Simulation summary

HSE run on V3WRu2(010) slab [Cmmm], 6.4 Å thick finished: calculated VBM–CBM gap = 0.00 eV
N12 run on CoAl [P213] finished: calculated VBM–CBM gap = 0.00 eV; vs lab value: CoAl (Pm-3m): band gap 0 eV (metallic, no gap)
LDA run on Cu2SnGeO6 [Pmm2] finished: calculated VBM–CBM gap = 0.00 eV
MS-PBEl run on NbTi2Te6 [C2/m], sheet, 1-layer slab finished: calculated VBM–CBM gap = 0.00 eV
HSE run on La3RuIn, (10-10) film, about 13 Å thick (on the ordered crystal's own axes), with Y for the outermost La finished: calculated VBM–CBM gap = 0.00 eV
HSE run on RbInSe2 [C2/m] finished: calculated VBM–CBM gap = 1.90 eV
HSE run on CoAuSn4, (10-10) film, roughly 8 Å in thickness, a {211} face of the cubic parent, outermost tin substituted with indium finished: calculated VBM–CBM gap = 0.00 eV
GGA-PBEsol run on V4AuCuC2(11-20) slab [P-6m2], 4.3 Å thick finished: calculated VBM–CBM gap = 0.00 eV
HSE run on Cu4CaCdSi2Te8 [Amm2] finished: calculated VBM–CBM gap = 1.22 eV
HISS run on Nb2Te3(010) slab [P21/m], 8.9 Å thick finished: calculated VBM–CBM gap = 0.00 eV
HSE run on NbMoN [P4/nmm], (101) surface, 11.4 Å film finished: calculated VBM–CBM gap = 0.00 eV
HSE run on Ca6GaAl(100) slab [I4/mmm], 5.2 Å thick finished: calculated VBM–CBM gap = 0.00 eV
HSE run on HfTiSi(10-10) slab [P-62m], 12.0 Å thick finished: calculated VBM–CBM gap = 0.00 eV
r²SCAN run on Zr2Zn3 [Cmcm], (001) surface, 8.4 Å film finished: calculated VBM–CBM gap = 0.00 eV
r²SCAN run on ScIrSn(10-10) slab [P-62m], 19.5 Å thick finished: calculated VBM–CBM gap = 0.00 eV
HSE run on Mg3HgSe2Te2 [Amm2] finished: calculated VBM–CBM gap = 1.67 eV
HSE run on Zr2TaGe6 [C222] finished: calculated VBM–CBM gap = 0.00 eV
OFR2 run on Ta3NbPt4Si4 [Pm] finished: calculated VBM–CBM gap = 0.00 eV
LDA run on Fe13Ir3 [P4/mmm] finished: calculated VBM–CBM gap = 0.00 eV
HSE run on ScAsTe(100) slab [P4/nmm], 9.7 Å thick finished: calculated VBM–CBM gap = 0.00 eV
r²SCAN run on zinc-blende MgTe finished: calculated VBM–CBM gap = 3.10 eV; vs lab value: band gap 3.6 eV
LDA run on KPdH(100) slab [Cmcm], 10.9 Å thick finished: calculated VBM–CBM gap = 0.67 eV
HSE run on BaAg2GeS4(001) slab [I222], 15.9 Å thick finished: calculated VBM–CBM gap = 2.10 eV; vs lab value: bulk BaAg2GeS4 (tetragonal, I-42m): band gap 2.12 eV
HSE run on La4Fe4Si3Ge5 [Cm] finished: calculated VBM–CBM gap = 0.00 eV
r²SCAN0 run on Ba2LuScAu2Te6 [C2/m] finished: calculated VBM–CBM gap = 1.88 eV
r²SCAN+D3(BJ)-ATM run on CdSn2I6 [C2/m], sheet, number of layers: 2 finished: calculated VBM–CBM gap = 2.08 eV
r²SCAN run on Rb2TeSe2 [Cmc21] finished: calculated VBM–CBM gap = 1.02 eV
r²SCAN+SOC run on Ti2NbZn [I4/mmm] finished: calculated VBM–CBM gap = 0.00 eV
HSE run on LaYAgAl(110) slab [P4mm], 5.0 Å thick finished: calculated VBM–CBM gap = 0.00 eV
r²SCAN run on Y4PdCu2Zn [R-3m] finished: calculated VBM–CBM gap = 0.00 eV
PBEsol+DMFT run on TiRhAs [P-62m] finished: calculated VBM–CBM gap = 0.00 eV
HSE run on YCo2In [Pmma] finished: calculated VBM–CBM gap = 0.00 eV